{"formula": "chromium tungsten nitride CrWN2", "sg": "No. 25", "case": "-0.8% biaxial strain in the (001) plane", "xc": "r2SCAN+rVV10", "D(E) averaged from about 0.2 eV below to about 0.2 eV above E_F [states/eV per atom]": 0.621, "Fermi-surface average of v_F [10⁵ m/s]": 3.323}
{"formula": "zirconium selenide Zr3Se", "sg": "No. 63", "case": "+3% uniaxial strain along [010]", "xc": "GGA-PBEsol", "D(E) averaged from about 0.2 eV below to about 0.2 eV above E_F [states/eV per atom]": 0.703, "elastic strain energy [meV/atom]": 7.823, "longitudinal stress in uniaxial tension (+) or compression (−) [GPa]": 3.891}
{"formula": "V2MoAl intermetallic", "sg": "No. 131", "case": "-1.5% uniaxial strain along [110]", "xc": "WC", "D(E) averaged from about 0.2 eV below to about 0.2 eV above E_F [states/eV per atom]": 1.392}
{"formula": "fcc nickel", "case": "+1.5% uniaxial strain along [111], other dimensions held", "experiment": "unstrained Ni (Fm-3m): ordered moment 0.62 μB (for Ni, neutron scattering)", "xc": "OFR2", "D(E) averaged from about 0.2 eV below to about 0.2 eV above E_F [states/eV per atom]": 1.495, "Fermi-surface average of v_F [10⁵ m/s]": 3.006, "spin polarization ratio near the Fermi energy [%]": -78.33, "maximum local spin moment [μB]": 0.684, "elastic strain energy [meV/atom]": 2.872, "longitudinal stress in uniaxial tension (+) or compression (−) [GPa]": 5.998}
{"formula": "W2PtAl3 intermetallic", "sg": "No. 166", "case": "on the lattice of Ta2PtAl3", "xc": "TASK", "D(E) averaged from about 0.2 eV below to about 0.2 eV above E_F [states/eV per atom]": 0.400}
{"formula": "rubidium lithium gold bromide RbLiAuBr4", "sg": "No. 47", "xc": "MS-PBEl", "D(E) averaged from about 0.2 eV below to about 0.2 eV above E_F [states/eV per atom]": 0.258}
{"formula": "MgPd5Cd2 intermetallic", "sg": "No. 139", "xc": "GGA-PBEsol", "D(E) averaged from about 0.2 eV below to about 0.2 eV above E_F [states/eV per atom]": 0.215, "Voigt–Reuss–Hill shear modulus [GPa]": 45.77, "VRH-averaged elastic modulus E [GPa]": 124.2, "elastic modulus C11 [GPa]": 212.4, "elastic modulus C12 [GPa]": 80.58, "elastic modulus C13 [GPa]": 138.3}
{"formula": "ScPd6Ge2", "sg": "P-62m", "xc": "LDA", "D(E) averaged from about 0.2 eV below to about 0.2 eV above E_F [states/eV per atom]": 0.306}